First-principles data

formula & space group & functional & result & observed \\
\hline
PdY2O4 & Pbca & r²SCAN & frequency of the highest phonon mode 628 cm^-1; maximum ωLO(Γ) 628 cm^-1; mean phonon frequency 322 cm^-1; Debye temperature from the mean lattice vibrational frequency 619 K; largest gap in the vibrational density of states (VDOS) 0 cm^-1; ZPE 60.0 meV atom⁻¹ & - \\
β-Li3PO4 & - & r²SCAN & electronic part of the relative permittivity (εel) 2.44; lattice contribution to the permittivity ε_latt 2.89; refractive index (RI) 1.56; birefringence 0.013; normal-incidence reflectance below the band gap 0.048; electronic polarisability 5.94 Å³ per formula unit & refractive index 1.557 (lithiophosphate, at 589 nm, middle principal value) \\
Ca2GeO4 & Fddd & r²SCAN & V/N 13.9 Å^3/atom & Ca2GeO4 (Pnma): volume 14.46 Å³/atom (295 K, diffraction) \\
FeNaF3 & Cmcm & r²SCAN+U & net magnetic moment μ 0.00 μB/atom & - \\